Computed values

| Formula | Symmetry | System | observed | Functional | Remark | Result |
|---|---|---|---|---|---|---|
| Al2CuTi3 | P2/m | - | - | EAM (force field) | - | volume per atom 16.4 Å^3/atom |
| Hf2BiNaO6 | Imm2 | uniaxial [001] strain of +1% | - | HSE06 | - | frequency of the lowest Γ-point optical mode (negative values denote imaginary frequencies) 33.56 cm-1 |
| MgCdZnO3 | P3m1 | at 5 GPa | - | r²SCAN | - | change in cell volume -3.713 % |
| GaAlCa2Sb2O10 | C2 | - | - | MACE-MPA-0 (machine-learned potential) | doubtful: the cell is unstable against strain in DFT | bulk modulus 103 GPa |
| Al2Cd2ZnSe6 | P1 | - | - | r²SCAN | - | one-third of the trace of the high-frequency dielectric tensor 5.679; polarization-averaged long-wavelength refractive index 2.383 |
| AgMoHf2 | Fm-3m | - | - | PBEsol | - | volume per atom 18.2 Å^3/atom |
| CaZnOS (calcium zinc oxysulfide) | P3m1 | - | - | MACE-MPA-0 (machine-learned potential) | - | highest phonon frequency at q = 0 for the cell used in the calculation 498.9 cm-1 |
| In2Au2Se3S | Pm | - | - | PBEsol+D3(BJ) | doubtful: it relaxed to a cell whose proportions differ from the given one's by over 8% | formation enthalpy -0.27 eV atom⁻¹ |
| Cu (copper) | - | - | volume = 11.81 Å³/atom (diffraction) | SCAN+rVV10 | - | volume per atom 11.2 Å^3/atom |
| PbSnSi | Imm2 | keeping the SnGeSi lattice | - | r2SCAN+SOC | - | near-Fermi-level density of states (DOS, window half-width ≈ 0.2 eV) 0.135 states/eV per atom |
| ordered Bi2Se0.5Te2.5 | R-3m | - | - | rVV10 | - | calculated energy gap 0.16 eV |
| Al4Ta2Ti | I4/mmm | - | - | r²SCAN | doubtful | room-temperature resistivity 50.3 μΩ·cm |